First-principles data

| compound | space group | system | functional | remark | result | observed |
|---|---|---|---|---|---|---|
| orthorhombic WP | - | ε_biax = +0.75% in the (001) plane | PBE | - | calculated energy gap 0.00 eV | unstrained WP (Pnma): band gap = 0 eV (a metal, no gap) |
| tetragonal NbCrN2 | No. 123 | spins antiparallel between neighbouring (001) planes | PBEsol | - | net magnetic moment μ 0.00 μB per atom | - |
| trigonal WTaS2Se2 | No. 156 | - | PBE+D3(BJ) | - | E_form -0.86 eV/atom | - |
| monoclinic ordered Sn0.2Si0.8 | No. 8 | ε_biax = -1% in the (010) plane | GLLB-SC | doubtful: the k-points may have missed a band edge, or a crossing of bands | average electron effective mass 0.31 m0 | - |
| PdNiAgIn2 | P3m1 | +0.75% biaxial strain in the (0001) plane | MACE-MPA-0 (machine-learned potential) | - | mean atomic volume 19.0 Å³/atom | - |
| monoclinic ZrSiO4 | No. 12 | - | PBE | - | calculated energy gap 4.42 eV | ZrSiO4 (I41/amd): band gap = 7.1 eV (estimate from synchrotron-excited luminescence spectra) |
| rhombohedral Li2Rb2AsBr | No. 160 | - | LDA | - | E_form -0.85 eV/atom | - |
| CsCl-type CsBr | Pm-3m | -1.2% biaxial strain in the (110) plane | HSE06@PBE | - | calculated direct band gap 5.775 eV | unstrained CsBr (Pm-3m): band gap = 7.3 eV |
| tetragonal ordered Si1.5Ge0.5C | No. 119 | - | r2SCAN | - | mean density of states in a window of roughly ±0.2 eV centred on E_F 0.188 states/eV per atom | - |
| orthorhombic ordered In0.5Ga0.25Al0.25As | No. 25 | biaxially strained by +1.5% in the (100) plane, cell otherwise fixed | PET-OMat-S (machine-learned potential) | - | energy relative to the unstrained structure 4.774 meV per atom; average in-plane stress (σ_xx + σ_yy)/2 (tensile > 0) 1.864 GPa | - |
| rhombohedral ordered Sc0.5In0.5N | No. 166 | ε_biax = +2.4% in the (0001) plane | PET-OMat-S (machine-learned potential) | - | energy relative to the unstrained structure 17.20 meV per atom; average in-plane stress (σ_xx + σ_yy)/2 (tensile > 0) 9.079 GPa | - |
| YAl4BN6 | P3m1 | - | HSE06@PBE | - | calculated energy gap 3.20 eV | - |
| TaNb2C3 | P-3m1 | -1.6% biaxial strain in the (0001) plane | MACE-MPA-0 (machine-learned potential) | - | energy relative to the unstrained structure 11.05 meV per atom; average in-plane stress (σ_xx + σ_yy)/2 (tensile > 0) -9.906 GPa | - |
| monoclinic Al2Ga2SiO8 | No. 12 | - | PBEsol | - | total (electronic + ionic) dielectric constant 10.1 | - |
| Al2Ga4P3As3 | P1 | -3% uniaxial strain along [010] | r2SCAN+D3(BJ)-ATM | - | mean atomic volume 21.0 Å³/atom | - |
| monoclinic HfO2 | - | - | PBE | - | E_form -3.55 eV/atom | formation enthalpy = -1145 kJ/mol (monoclinic) |
| HfZrGe2O8 | I-4 | - | PBE | - | mean atomic volume 10.7 Å³/atom | - |
| Li6HgO4 | P42/nmc | - | PBE | - | harmonic average of the effective mass of holes over crystal directions 2.114 m0 | - |
| triclinic Li4TeO5 | No. 2 | ε_biax = -1.5% in the (010) plane | PBEsol | - | maximum first-shell bond length around lithium 2.479 Å; (010) out-of-plane strain 1.199 % | - |
| hexagonal Zn2Sc2CP2 | No. 187 | ε_biax = -1.2% in the (0001) plane | PET-MAD-S 1.6 (machine-learned potential) | - | mean atomic volume 16.6 Å³/atom | - |
| tetragonal NbRuSr2O6 | No. 87 | - | optB88-vdW | doubtful: it includes the strain energy of another functional's geometry | E_form -2.93 eV/atom | - |
| cubic FeHfSr2O6 | No. 225 | treated as non-magnetic | revPBE | - | mean atomic volume 12.6 Å³/atom | - |
| rocksalt CaO | - | - | PBE | - | mean atomic volume 14.1 Å³/atom | volume = 13.92 Å³/atom (298 K, diffraction) |
| alpha-TiNBr | Pmmn | +1.5% biaxial strain in the (001) plane | PBE+D3(BJ) | - | frequency of the lowest Γ-point optical mode (negative values denote imaginary frequencies) 69.72 cm^-1 | - |